Simulation summary

Calculations on ordered Ba0.5Sr0.5Cu3Si in P21/m (superlattice, 2/2 stacking) with HSE06 hybrid DFT yield an average DOS within approximately ±0.4 eV of the Fermi level of 0.381 states/eV per atom.
With optB88-vdW, we obtain for NiZn3 in I4/mmm an average DOS within approximately ±0.4 eV of the Fermi level of 0.295 states/eV per atom.
With SG4, we obtain for Au in Im-3m an average DOS within approximately ±0.4 eV of the Fermi level of 0.277 states/eV per atom.
Calculations on ScTaN2 in R3m with r2SCAN meta-GGA yield an average DOS within approximately ±0.4 eV of the Fermi level of 0.073 states/eV per atom.
In the lab, PtAl (P213) shows a formation enthalpy of -199.9 kJ/mol (quoted from the de Boer and Pretorius compilations). With r2SCAN meta-GGA, we obtain for B2 PtAl in Pm-3m a ΔEf of -1.00 eV atom⁻¹.
With MS2, we obtain for HfZrTi2Ge8 in Pmm2 (1 + 1 superlattice) an average DOS within approximately ±0.4 eV of the Fermi level of 0.341 states/eV per atom.
With r2SCAN meta-GGA, we obtain for TiV2Mo in Immm a volume per atom of 14.7 Å³/atom.
Calculations on Ga3P2As in I-4m2 with r2SCAN meta-GGA (remark: doubtful) yield a conduction-band effective mass of 0.31 m_e.
With TASK, we obtain for Al2S2Te in I41md a conduction-band effective mass of 0.47 m_e.
In the lab, GeO2 (P42/mnm) shows a band gap of 4.68 eV (rutile). With HSE06 hybrid DFT, we obtain for rutile GeO2 in P42/mnm (remark: doubtful: two programs disagree under PBEsol) a calculated bandgap energy of 3.85 eV.
Calculations on LaFePdSb2 in P4/nmm with r2SCAN meta-GGA yield an average DOS within approximately ±0.4 eV of the Fermi level of 0.795 states/eV per atom.
With DFT (PBEsol), we obtain for ZrTiTe2 in P-6m2 (3 + 3 superlattice) a ΔEf of -0.85 eV atom⁻¹.
Calculations on La2Ir3NiAs2P2 in P-4m2 (superlattice, 1/1 stacking) with r2SCAN meta-GGA yield an average DOS within approximately ±0.4 eV of the Fermi level of 0.581 states/eV per atom.
In the lab, Al2Te3 (phase not stated) shows a density of 4.5 g/cm³ (300 K). With HSE06 hybrid DFT, we obtain for Al2Te3 in I41md a lattice parameter along the a axis of 7.738 Å, a cell parameter along the c axis of 11.98 Å, a density ρ of 4.043 g/cc, a mean nearest-neighbor separation of 2.601 Å and a mean separation ⟨d⟩ between aluminum and its 4 closest neighbors of 2.640 Å.
Calculations on AlAg in P-6m2 (3 + 3 superlattice) with r2SCAN meta-GGA yield a compression modulus of 99 GPa.
With PET-OMat-S (machine-learned potential), we obtain for NbRu2Ti in P4/mmm a GH of 67.22 GPa, a VRH Young's modulus of 182.6 GPa, an elastic stiffness c11 of 306.3 GPa, an elastic stiffness c12 of 158.4 GPa, an elastic stiffness c13 of 178.5 GPa and an elastic stiffness c33 of 290.3 GPa.
Calculations on Hf3Nb3Sn2 in R32 (superlattice, 1/1 stacking) with HSEsol yield a volume per atom of 19.6 Å³/atom.
In the lab, IrGa2 (Cmcm) shows a volume of 15.32 Å³/atom (diffraction). With DFT (PBEsol), we obtain for IrGa2 in C2/m a volume per atom of 15.3 Å³/atom.
In the lab, Ag (P63/mmc) shows a volume of 17.81 Å³/atom (diffraction). Calculations on hcp Ag in P63/mmc with DFT-LDA yield a volume per atom of 16.3 Å³/atom.
With r2SCAN meta-GGA, we obtain for ordered Hg0.5Zn0.5S in Cm a ΔEf of -0.57 eV atom⁻¹.
With WC, we obtain for ordered MnFe2Sn0.5Si0.5 in P4/mmm (superlattice, 1/1 stacking) an average DOS within approximately ±0.4 eV of the Fermi level of 0.893 states/eV per atom, a maximum atom-resolved spin moment of 2.777 μB, a MAE per atom (> 0 for easy axis) of -0.041 meV atom⁻¹, a magnetocrystalline anisotropy energy density (positive for an easy axis) of -0.567 MJ/m³ and an atomic orbital magnetic moment (most magnetic element) of 0.019 μB.
With HSEsol, we obtain for xenotime-type DyAsO4 a calculated bandgap energy of 0.00 eV.
Calculations on ZrPd2Ga in P63/mmc with DFT (PBEsol) yield an average DOS within approximately ±0.4 eV of the Fermi level of 0.557 states/eV per atom.
Calculations on TiNbAl2 in P4/mmm (superlattice, 3/3 stacking) with HSE06 hybrid DFT yield a ΔEf of -0.42 eV atom⁻¹.
With r2SCAN meta-GGA, we obtain for TaZn3 in P-6m2 a volume per atom of 15.5 Å³/atom.
In the lab, NbAs (I41md) shows a bulk modulus of 179.6 GPa (tetragonal, powder, 300 K, high-pressure XRD). With PET-MAD-S 1.6 (machine-learned potential), we obtain for NbAs in I41md a compression modulus of 155 GPa.
With HSE06 hybrid DFT, we obtain for Gd4BiSbO4 in Pmmn (superlattice, 2/2 stacking) a magnetic moment of 2.80 Bohr magnetons per atom.
In the lab, GaN (wurtzite, P63mc) shows a bulk modulus of 187 GPa (high-pressure X-ray diffraction). Calculations on zinc-blende GaN in F-43m with r2SCAN meta-GGA yield a compression modulus of 195 GPa.
Calculations on a 2D sheet of CrSCl (bilayer, 0° twist, Cl atop Cr) with LAK (remark: doubtful) yield a VBM depth below vacuum of 7.20 eV.
Calculations on Mg2Ag3In in P-3m1 with MACE-MPA-0 (machine-learned potential) yield a ΔEf of -0.19 eV atom⁻¹.
Calculations on CaNi2GeSi in P4/nmm with HSE06 hybrid DFT yield a calculated bandgap energy of 0.00 eV.
Experiment gives NbC (Fm-3m) a formation enthalpy of -33.7 kcal/mol (cubic face-centered). Calculations on cubic NbC with SevenNet-l3i5 (machine-learned potential) yield a ΔEf of -0.53 eV atom⁻¹.